DFT results

ordered Ga0.5Al0.5N (#160), +2% equibiaxial strain in (10-10), other strain components zero
functional: r²SCAN
lowest zone-center optical phonon frequency (negative if imaginary): 117.8 1/cm
mean clamped-ion dielectric constant: 4.927
zero-frequency electronic refractive index (directional average): 2.220
measured: Ga0.5Al0.5N (alloy, P63mc): electronic permittivity = 4.4 (film, in the basal plane, infrared ellipsometry)

BaErB2O6 (R-3)
functional: OFR2
cell volume per atom: 13.6 Å³/atom